Formula & Space group & Case & measured & Functional & Remark & Result \\
\hline
Ge7Si & P3m1 & - & - & PET-MAD-S 1.6 (machine-learned potential) & - & volume per atom 22.6 Å^3/atom \\
monoclinic Ag5 In3 O4 & #8 & - & - & PBEsol & - & ρ_calc 7.093 g/cm3; average nearest-neighbor distance 2.086 Å; lattice parameter along the a axis 6.448 Å; b 6.664 Å; cell length c 10.40 Å; β (conventional cell) 96.61 ° \\
monoclinic Co3 Ru1 Si8 & #12 & - & - & GFN1-xTB (tight binding) & without LO-TO splitting & highest-frequency Γ mode without LO–TO splitting 416 1/cm \\
HfZrTi4N6 & C2/m & +0.8% uniaxial strain along [001] & - & PBEsol & - & volume per atom 10.1 Å^3/atom \\
indium(II) sulfide (InS) & - & isolated sheet, in the InSe lattice & - & PBEsol & - & average nearest-neighbor distance 2.556 Å; vertical height h between the lowest and highest atoms 4.984 Å; mean S-site bond distance (CN = 3) 2.556 Å \\
orthorhombic Bi1 Nb1 O6 Pb2 & #38 & - & - & r2SCAN & - & ρ_calc 7.937 g/cm3; average nearest-neighbor distance 2.064 Å; lattice parameter along the a axis 8.037 Å; b 6.402 Å; cell length c 6.607 Å; mean Pb-site bond distance (CN = 11) 3.087 Å \\
HfZr3O8 & P-4m2 & - & - & LDA (VWN) & - & theoretical band-gap energy 4.04 eV \\
1T-tungsten(IV) sulfide & - & - & WS2 (P63/mmc): band gap = 1.3 eV (approximate) & HSE06 & - & theoretical band-gap energy 0.00 eV \\
trigonal Cu1 Mn1 Te2 & #164 & - & - & RPBE & - & electronic density of states near the Fermi level (within about 0.2 eV) 0.374 states/eV per atom; average Fermi velocity 5.655 10⁵ m/s; spin polarization ratio near the Fermi energy 76.73 %; maximum local spin moment 4.248 μB \\
monoclinic Ge1 Ni2 Pd2 Si3 & #6 & - & - & PBE & doubtful: it includes the strain energy of another functional's geometry & formation energy from the elements -0.41 eV/atom \\
Pb2TiNbO6 & P4/mmm & - & - & LDA & - & electronic density of states near the Fermi level (within about 0.2 eV) 0.239 states/eV per atom \\
monoclinic Al1 In3 N6 Sc2 & #6 & +2% strain along [100], no Poisson relaxation & - & PBEsol & - & electron band mass 0.25 m_0 \\
InGaAl2N4 & P3m1 & +3% uniaxial strain along [0001] & - & GW (G0W0@PBE) & - & theoretical direct band gap 1.744 eV \\
Co2PtPd & Pmmm & - & - & PBEsol & - & electronic density of states near the Fermi level (within about 0.2 eV) 1.162 states/eV per atom; average Fermi velocity 3.123 10⁵ m/s; spin polarization ratio near the Fermi energy -67.90 %; maximum local spin moment 1.836 μB; Drude ħω_p (rms average over x, y and z) 6.528 eV; ρ × λ (directional average) 6.377 10⁻¹⁶ Ω m² \\
trigonal aluminum orthoarsenate (AlAsO4) & #154 & - & - & SevenNet-l3i5 (machine-learned potential) & - & elastic stiffness constant C44 32.08 GPa \\
tetragonal Al1 In2 Sb3 & #119 & - & - & PET-OMat-S (machine-learned potential) & - & frequency of the lowest Γ-point optical mode (negative values denote imaginary frequencies) 38.30 1/cm \\
Sr3Nb2SnO9 & P4/mmm & - & - & MACE-MPA-0 (machine-learned potential) & without LO-TO splitting & highest-frequency Γ mode without LO–TO splitting 621 1/cm \\
β-YPS & - & +1.5% isotropic strain within the (100) plane & - & HSE06@PBE & - & theoretical direct band gap 6.661 eV \\
orthorhombic ordered Ge0.5Si0.5O2 & #65 & +1.2% [100] uniaxial strain & - & SevenNet-l3i5 (machine-learned potential) & - & strain energy 1.783 meV/atom; σ_uniaxial (tensile > 0) 5.354 GPa \\
tetragonal Ge1 O8 Si1 Zn4 & #82 & +4.5% strain along [100], no Poisson relaxation & - & PBEsol & doubtful & hole effective mass mh* harmonically averaged over directions 3.247 m_0 \\
hexagonal B3 Ru2 & #194 & +0.5% isotropic strain within the (0001) plane & - & r2SCAN & - & theoretical band-gap energy 0.00 eV \\
rhombohedral Al1 Mg1 & #166 & -3% [1-100] uniaxial strain & - & MEAM (force field) & - & frequency of the lowest Γ-point optical mode (negative values denote imaginary frequencies) 156.2 1/cm \\
Mn2Cu3Ni3 & P4mm & - & - & PBEsol & - & ρ_calc 8.726 g/cm3; average nearest-neighbor distance 2.484 Å; lattice parameter along the a axis 3.587 Å; cell length c 7.047 Å; mean Cu-site bond distance (CN = 12) 2.539 Å \\
ilmenite TiFeO3 & - & -1% [0001] uniaxial strain & unstrained TiFeO3 (R-3): volume = 10.53 Å³/atom (diffraction) & SevenNet-0 (machine-learned potential) & - & volume per atom 10.9 Å^3/atom \\
monoclinic C1 Si1 Sn2 & #8 & - & - & LDA & - & formation energy from the elements 0.62 eV/atom \\
tetragonal Mo1 Si6 Ta2 & #139 & - & - & LDA & doubtful: it includes the strain energy of another functional's geometry & formation energy from the elements -0.51 eV/atom \\
4H-zinc monosulfide & - & - & volume = 19.81 Å³/atom (4-layer polytype, diffraction) & PBEsol & - & volume per atom 19.2 Å^3/atom \\
beta-cristobalite silicon(IV) oxide & #227 & - & SiO2 (amorphous): electron mass = 0.5 m_e (film, tunnelling effective mass, thermally grown thin oxide, Fowler-Nordheim tunnelling) & PBE & - & electron band mass 0.59 m_0 \\
h-BN & P63/mmc & -1% uniaxial strain along [11-20] & - & rev-vdW-DF2 & - & strain energy 2.416 meV/atom; σ_uniaxial (tensile > 0) -8.516 GPa \\
orthorhombic Hf1 O4 V1 & #65 & -3% isotropic strain within the (001) plane & - & AM05 & - & electronic density of states near the Fermi level (within about 0.2 eV) 0.508 states/eV per atom; spin polarization ratio near the Fermi energy 99.99 %; maximum local spin moment 0.981 μB \\
tetragonal Co1 Cu2 Ni1 & #99 & - & - & SevenNet-l3i5 (machine-learned potential) & - & incompressibility 199 GPa \\
monoclinic aluminum orthotantalate (AlTaO4) & #12 & -2% isotropic strain within the (001) plane & - & PBEsol & - & electron band mass 1.12 m_0 \\